First-principles data

## CrPdO2 delafossite
PBE+U results
local spin moment on Cr: 2.43 μB
experiment: ordered moment 2.2 μB (for Cr, at 2 K, by neutron diffraction, on a single crystal)

## orthorhombic Cr3C2
B3LYP results
local spin moment on Cr: 2.29 μB
local spin moment on C: 0.18 μB

## C15 Cr2Zr [Fd-3m]
GGA-PBE results
local spin moment on Cr: 0.00 μB

## CrS [C2/c]
r²SCAN results
local spin moment on Cr: 3.31 μB
experiment: ordered moment 3.4 μB (monoclinic, for Cr, neutron diffraction)

## kalininite (Cr2ZnS4)
LAK results
local spin moment on Cr: 2.81 μB

## ZnCr2Se4 [Fd-3m]
GGA-PBE results
local spin moment on Cr: 2.82 μB
experiment: ordered moment 3.04 μB (for Cr, at 1.5 K, by neutron diffraction, on a powder)

## rutile CrO2 [P4_2/mnm]
revPBE+D3 results
local spin moment on Cr: 1.75 μB

## orthorhombic CrSmO3
optB88-vdW results
remark: 4f moments left out
local spin moment on Cr: 2.25 μB